First-principles data

When Pb<sub>3</sub>Pt<sub>2</sub> (P-3m1, no. 164) (at the lattice parameters of Pt<sub>2</sub>In<sub>3</sub>) is calculated with HSE06, the calculated bandgap is 0.00 eV.
When GaY<sub>3</sub>Mg<sub>2</sub> (P-3m1, no. 164) is calculated with PBEsol, the second-order elastic constant C<sub>33</sub> is 116.0 GPa, the second-order elastic constant C<sub>44</sub> is 26.06 GPa, the Hill-averaged Poisson ratio is 0.259, the longitudinal sound velocity v<sub>l</sub> (polycrystalline) is 4.615 km/s, the speed of sound (shear waves, polycrystal) is 2.633 km/s and the elastic Debye temperature θ<sub>D</sub> is 299.5 K.
We ran r²SCAN on Al<sub>4</sub>GaY<sub>2</sub>Si (Amm2, no. 38) (+0.75% isotropic strain within the (001) plane) and found that its density of states N(E) averaged over approximately E<sub>F</sub> ± 0.2 eV is 0.227 states/eV per atom, its total energy per atom referenced to zero strain is 0.567 meV per atom and its average in-plane stress (tensile positive) is 0.726 GPa.
Measurements on Cd0.5Zn0.5S0.5Se0.5 (wurtzite, P63mc) find a band gap of 2.43 eV (film, 300 K, optical transmission). When ZnCdSSe (R3m, no. 160) is calculated with HSE06, the calculated minimum vertical band gap is 1.800 eV.
We ran LDA on Ga<sub>2</sub>TeSe (P-3m1, no. 164) (4 GPa) and found that its mean atomic volume is 23.9 A^3/atom.
When BaSrScFeO6 (F-43m) (at the lattice parameters of BaSrScTiO6) is calculated with PBEsol, the compression modulus is 116 GPa.
Experiment gives MgGeO3 (C2/c) a volume of 10.88 Å³/atom (293 K, diffraction). When MgGeO<sub>3</sub> (R3, no. 146) (R3 ordering, 88% unlike pairs) is calculated with HSE06, the mean atomic volume is 9.5 A^3/atom.
We ran r²SCAN on WMoP2As2 (Cm) (+0.75% biaxial strain in the (010) plane) and found that its cell parameter a is 11.59 Å, its lattice constant b is 3.200 Å, its cell length c is 5.184 Å, its density ρ is 8.493 g/cm^3, its mean distance to the closest neighbouring atom is 2.363 Å and its minimum first-shell distance around As is 2.301 Å.